First-principles data

Task: estimate the PET-MAD-S 1.6 (machine-learned potential) result for CaLa2GeN in P4/mmm, no. 123.
Answer: Hill-averaged shear modulus G_H 43.34 GPa, Hill-averaged Young's modulus 108.8 GPa, C11 144.9 GPa, C12 39.82 GPa, C13 42.80 GPa and C33 129.0 GPa

Q: What does PBEsol+DMFT give for ScReNi4 in F-43m?
A: The maximum dynamically screened moment of a d shell in the paramagnetic state is 0.153 Bohr magnetons, the maximum equal-time d-shell moment is 1.054 Bohr magnetons and the QP mass enhancement is 1.348.

Q: What does PBEsol give for Zn3S2Te in P3m1, no. 156 (-1.5% biaxial strain parallel to (0001), zero out-of-plane strain)?
A: The strain energy is 6.204 meV per atom and the avg. in-plane stress (+ = tension) is -2.513 GPa.

Q: What does r²SCAN give for ZrIrZnIn in F-43m, no. 216 (uniaxial strain ε = +1% along [110])?
A: The density is 11.09 g/cm3, the mean nearest-neighbour (NN) spacing is 2.822 angstrom, the minimum distance from In to its nearest neighbors is 2.821 angstrom, the longest In bond length in the first coordination shell is 2.830 angstrom and the average Poisson strain is -0.434 %.

Task: estimate the r²SCAN result for potassium lanthanum sulfide in R-3m, no. 166 (uniaxial strain ε = -3% along [1-100]).
Answer: V/N 28.8 Å3/atom
Measurements on unstrained KLaS2 (R-3m) find a volume of 28.79 Å³/atom (300 K, diffraction).

Task: estimate the PBEsol result for K2GaAlO4 in P2/m, no. 10 (remark: without LO-TO splitting).
Answer: highest optical phonon frequency at Γ 569 1/cm

Q: What does WC give for TiCr2SiC4 in P3m1, no. 156 (remark: doubtful: the average over energy may be far from the value at the Fermi level itself, and can even change the other way)?
A: The density of electronic states g(E) within roughly 0.2 eV on either side of the Fermi level is 0.383 states/eV per atom.

Q: What does r²SCAN give for ZrNbV4 in F-43m, no. 216 (uniaxial strain ε = +1% along [111])?
A: The a-axis length is 7.226 angstrom, the density is 6.830 g/cm3, the mean nearest-neighbour (NN) spacing is 2.689 angstrom, the minimum distance from V to its nearest neighbors is 2.535 angstrom, the longest V bond length in the first coordination shell is 2.572 angstrom and the average Poisson strain is -0.500 %.

Q: What does PBEsol give for K5AuO2Te in P4/mmm?
A: The total (electronic + ionic) dielectric constant is 7.6.

Task: estimate the HISS result for Pb5Se4Te in R-3m (at 6 GPa).
Answer: theoretical band gap 0.57 eV

Q: What does PBEsol give for Sr2CuZn in R3m?
A: The V/N is 31.4 Å3/atom.

Task: estimate the HSE06 result for cubic zirconia in Fm-3m, no. 225.
Answer: lowest optical phonon frequency at Γ (imaginary shown as negative) 255.1 1/cm

Q: What does HSE06 give for SrCaCl2Br2 in P-1?
A: The theoretical band gap is 6.20 eV.

Task: estimate the PBEsol result for LuScN2 in Cmmm, no. 65.
Answer: bulk modulus K 197 GPa

Task: estimate the PET-OMat-S (machine-learned potential) result for hexagonal Ni3In.
Answer: V/N 13.0 Å3/atom

Task: estimate the rSCAN result for GaAl2P2As in P3m1, no. 156 (uniaxial strain ε = -1% along [11-20]).
Answer: V/N 21.2 Å3/atom

Q: What does PBEsol give for B5P2As2Sb in Imm2, no. 44?
A: The polycrystalline transverse sound velocity is 5.181 km s⁻¹ and the Debye temperature from elastic wave velocities is 712.0 K.

Q: What does WC give for IrAl5 in I4/mcm, no. 140 (remark: doubtful: it includes the strain energy of another functional's geometry)?
A: The ΔH_f is -0.45 eV per atom.

Q: What does LDA give for scandium niobate in C2/m, no. 12 (remark: doubtful: it includes the strain energy of another functional's geometry)?
A: The ΔH_f is -3.46 eV per atom.

Task: estimate the optB88-vdW result for Hg3Al3S3IBr2 in P31m, no. 157.
Answer: hole eff. mass (directional harmonic avg.) 0.592 m0, Hill-averaged shear modulus G_H 11.05 GPa, Hill-averaged Young's modulus 28.29 GPa, maximum phonon frequency at Γ (simulation cell) 484.3 1/cm and Hill-averaged Poisson ratio 0.280

Q: What does PBEsol+SOC give for Ti4MoRu3 in P4/mmm, no. 123?
A: The density of electronic states g(E) within roughly 0.2 eV on either side of the Fermi level is 0.617 states/eV per atom.

Task: estimate the rVV10 result for monoclinic arsenic triselenide (uniaxial strain ε = -3% along [001]).
Answer: lowest optical phonon frequency at Γ (imaginary shown as negative) 12.51 1/cm

Q: What does r²SCAN give for SrMgZn2Ge2 in P-3m1, no. 164?
A: The ΔH_f is -0.38 eV per atom.

Q: What does PBE0 give for InGaAl2N4 in R3m, no. 160 (biaxially strained by -3.6% in the (0001) plane)?
A: The theoretical band gap is 2.67 eV.

Task: estimate the r²SCAN result for Co5AlIn2 in I4/mmm, no. 139.
Answer: density of electronic states g(E) within roughly 0.4 eV on either side of the Fermi level 0.646 states/eV per atom, DOS spin polarization near E_F -39.03 %, maximum phonon frequency at Γ (simulation cell) 301.7 1/cm and largest local spin magnetic moment μ_spin 2.187 Bohr magnetons

Q: What does LDA give for Pd2GeO6 in C2/m (remark: doubtful: it includes the strain energy of another functional's geometry)?
A: The ΔH_f is -1.07 eV per atom.

Q: What does HSE06 give for SnN in P-62m, no. 189 (remark: without LO-TO splitting)?
A: The highest optical phonon frequency at Γ is 427 1/cm.

Q: What does PBEsol0 give for GaAsSiS in P3m1, no. 156?
A: The theoretical band gap is 2.33 eV.

Task: estimate the MACE-MPA-0 (machine-learned potential) result for HfTi2Os3Al6 in Imm2 (remark: doubtful: it relaxed to a cell whose proportions differ from the given one's by over 8%).
Answer: ΔH_f -0.43 eV per atom

Task: estimate the TPSSh result for Ca4N2ClI in P-6m2 (at 4 GPa).
Answer: theoretical band gap 3.01 eV

Task: estimate the mTASK result for Zr2CrFe3 in R-3m, no. 166 (remark: not the ground state).
Answer: magnetic moment per atom 1.34 μB/atom

Task: estimate the r²SCAN result for MgZnCd5Te7 in Cm, no. 8 (at 1 GPa).
Answer: theoretical band gap 1.50 eV